DFT results

We ran r²SCAN on the (10-11) surface of AlB2-type NbB2 (P6/mmm) (12.5 Å film) and found that its surface energy σ is 1.83 J m⁻².
When the neutral point defect Nb_Hf in Nb2HfCN2 (#164) (vs. pure elements, 24 atoms/cell) is calculated with PBEsol, the E_form is 1.51 eV.
We ran r2SCAN+D4 on Cd2SSe (100) (#129) (10.0 Å thick film) and found that its calculated band gap Eg is 0.00 eV.
When the point defect P_S in HfSSe (#164) (P doping level: 12.5%) is calculated with PBEsol (remark: doubtful), the total magnetic moment per cell is 0.167 μB and the highest spin magnetic moment among all atomic sites is 0.057 μB.
When ZrHfGe2O8 (#119) is calculated with LDA, the hole effective mass (harmonic mean over directions) is 2.295 mₑ.
We ran PBE on a neutral Al-on-In antisite (site 1 of 3) in In3Ga2Al3N8 (P3m1) (48-atom cell) and found that its mean radial displacement of the defect's first coordination shell (positive outward) is -0.218 Å and its largest displacement of a host atom is 0.251 Å.
We ran PBEsol on ZrHf2C3 (10-10) (#164) (8.5 Å thick film) and found that its electronic density of states near the Fermi level (within about 0.2 eV) is 0.640 states/eV per atom.
When the point defect Cl_Se in Li3PSeS3 (#8) (substituted fraction x = 1/8) is calculated with LDA, the total magnetic moment per cell is 1 μB and the highest spin magnetic moment among all atomic sites is 0.200 μB.
When delta′-Al3Li (111) (#221) (11.6 Å thick film) is calculated with PBE+D3, the workfunction is 4.17 eV.
We ran PBE on W substituting for Hf in HfTiSi4 (F222) (1 in 6) and found that its electronic density of states near the Fermi level (within about 0.4 eV) is 0.318 states/eV per atom.
We ran HSE06@PBE on rutile tin(IV) oxide (100) (#136) (11.9 Å thick film) and found that its calculated band gap Eg is 2.94 eV. In the lab, bulk SnO2 (rutile, P42/mnm) shows a band gap of 3.54 eV (298 K, direct).
We ran r²SCAN on rock-salt hafnium(III) nitride (001) (#225) (11.3 Å thick film) and found that its electronic density of states near the Fermi level (within about 0.2 eV) is 0.290 states/eV per atom.
We ran rev-vdW-DF2 on CaF2-type platinum dialuminide and found that its electronic density of states near the Fermi level (within about 0.2 eV) is 0.399 states/eV per atom and its average band velocity magnitude at EF is 9.863 10⁵ m/s.
When C substituting for N (5-fold site) in Ca3BN3 (P4/mmm) (1 in 12) is calculated with PBE, the calculated max. energy gap near EF is 1.160 eV and the calculated electronic gap between occupied and empty levels is 0.000 eV.
We ran PBEsol on Ta3Hf2 (100) (#12) (6.9 Å thick film) and found that its electronic density of states near the Fermi level (within about 0.2 eV) is 1.287 states/eV per atom.
When Ga2Ca (#194) is calculated with PBE, the formation energy per atom is -0.51 eV/atom. Experiment gives it a formation enthalpy of -116 kJ/mol, or -0.402 eV per atom (give or take 0.05, at 298 K, by liquid-gallium solution calorimetry).